Computed values

We ran rMS-RPBEl on LaNiBi2 (space group P4/nmm) and found that its mean atomic volume is 26 A^3/atom.
In experiments on PtFe (P4/mmm), the volume is 13.70 Å³/atom (diffraction). We ran SCAN on PtFe (space group Pm-3m, No. 221) (remark: not the ground state) and found that its mean atomic volume is 14 A^3/atom.